Computed values

In3GaAs4 (Amm2), Ge(Ga), 1 out of 4 by r²SCAN -> lattice constant a 4.270 Å, lattice constant b 16.97 Å, lattice constant c 12.02 Å, mean distance from the doped site to its 4 nearest neighbours 2.537 Å, change in volume per atom 0.931 %
MgNi6Ge6 (P6/mmm), (10-11)-oriented surface, 11.4 Å thick film by r2SCAN+rVV10 -> work function 3.94 eV
Mg9In2Sn (P4/mmm), neutral Vac(Mg) (site 4 of 4), 24-atom supercell by GGA-PBEsol -> density of states within about 0.4 eV of the Fermi level 0.416 states/eV per atom
ScGa3Al2N6 (P-4m2), neutral Ga(Sc), 48-atom supercell by HSE -> mean outward shift of the defect site's first shell of neighbours -0.089 Å, largest shift of a host atom 0.090 Å
hexagonal magnesium diboride, (10-11)-oriented surface, 6.3 Å thick film by HSE -> work function 3.67 eV
UPtAl (P-62m), (10-10)-oriented surface, 17.8 Å thick film by DFT-LDA -> density of states within about 0.2 eV of the Fermi level 2.160 states/eV per atom, spin polarisation near the Fermi level 67.98 %, largest spin moment on one atom 2.163 μB
Mg3Ag3Zn2 (Immm), (100) surface, 8.3 Å film by vdW-DF-C09 (remark: doubtful) -> density of states within about 0.2 eV of the Fermi level 0.227 states/eV per atom
Ti3NSe (Cmcm), (110)-oriented surface, 9.2 Å thick film by r²SCAN -> density of states within about 0.2 eV of the Fermi level 0.562 states/eV per atom
molybdenum trioxide-II (P21/m), Bi(Mo), 25% Bi doping by r²SCAN -> calculated widest gap near the Fermi level 1.203 eV, calculated gap between filled and empty levels 1.203 eV [lab value: undoped MoO3 (orthorhombic alpha-MoO3, Pnma): band gap = 3.2 eV]
Ti2Si (P-62m) by DFT-LDA -> density of states within about 0.2 eV of the Fermi level 0.608 states/eV per atom
Lu2SnCl2 (P-3m1), nanosheet, 1L by rev-vdW-DF2 -> formation energy -1.43 eV/atom
TaRuP (Pnma) by GGA-PBEsol -> density of states within about 0.4 eV of the Fermi level 0.349 states/eV per atom
Sr2MnO3Cl (P4/nmm) by r²SCAN -> lattice constant a 3.873 Å, lattice constant c 14.65 Å, density 4.740 g/cm³, mean distance to the nearest neighbour 2.260 Å, shortest distance between two atoms 1.957 Å [lab value: a = 3.845, c = 14.771 Å (diffraction)]
LiNbO3-type LiUO3, (11-20)-oriented surface, 5.4 Å thick film by HSE -> calculated band gap 3.26 eV
NiCuTe (F-43m), (110)-oriented surface, 6.1 Å thick film by GGA-PBEsol -> density of states within about 0.2 eV of the Fermi level 0.806 states/eV per atom
NaZnSO4F (C2/c) by HSE -> calculated widest gap near the Fermi level 6.733 eV, calculated gap between filled and empty levels 6.733 eV
Hf3Ta2NbC6 (P3m1), Sc(Ta) (site 1 of 2), 1 out of 6 by HSE (remark: doubtful: it includes the strain energy of another functional's geometry) -> substitution energy -0.38 eV
YScSe2 (P-3m1), neutral Vac(Se), 36-atom supercell by r2SCAN+SOC -> density of states within about 0.4 eV of the Fermi level 0.638 states/eV per atom
LaY2ScIn4 (R-3m) by r²SCAN -> formation energy -0.57 eV/atom
Zr3Sn (Cmcm), (001)-oriented surface, 5.1 Å thick film by MGGAC -> density of states within about 0.2 eV of the Fermi level 1.087 states/eV per atom
RbCrVCl6 (P312) by r²SCAN -> magnetic moment 0.67 μB/atom
HfTiSnS6 (P3m1), neutral Vac(Hf), 36-atom cell, chemical potentials of the pure elements by r2SCAN+D3(BJ)-ATM -> formation energy 9.85 eV
Hf2RhZn (P4/mmm), (110)-oriented surface, 11.6 Å thick film by r2SCAN+rVV10+SOC -> work function 4.30 eV
Ac3La (Pm-3m) by MACE-MPA-0 (machine-learned potential) -> volume 43.3 Å³/atom
BaMg2As2O8 (R-3), neutral Vac(Ba), 52-atom cell, chemical potentials of the pure elements by r²SCAN -> formation energy 11.90 eV
TaRh2Ni (P4/mmm), neutral Vac(Ni), 32-atom supercell by HSE -> density of states within about 0.4 eV of the Fermi level 0.538 states/eV per atom
iron tetraphosphide, film with its surfaces parallel to the (110) planes, ca. 9 Å thick, outermost phosphorus exchanged for arsenic by HSE12 -> calculated band gap 1.81 eV
SrRhZnIn (R3m) by HSEsol -> density of states within about 0.2 eV of the Fermi level 0.563 states/eV per atom, mean Fermi velocity 4.303 10⁵ m/s
Sb6S2Se2Te5 (C2/m), nanosheet, 2L by rVV10 -> cleavage energy 0.40 J/m2
Ta2BP (P63/mmc), neutral Ta vacancy, 32-atom cell by r²SCAN -> mean outward shift of the defect site's first shell of neighbours -0.017 Å, largest shift of a host atom 0.044 Å
Pb2RuBiO6, film with its surfaces parallel to the (001) planes, approximately 8 Å thick, indexed in the unit cell of the ordered structure by HISS (remark: not the ground state) -> magnetic moment 0.30 μB/atom
Ga3AlAs3Sb (R3m) by r²SCAN -> calculated widest gap near the Fermi level 0.290 eV, calculated gap between filled and empty levels 0.290 eV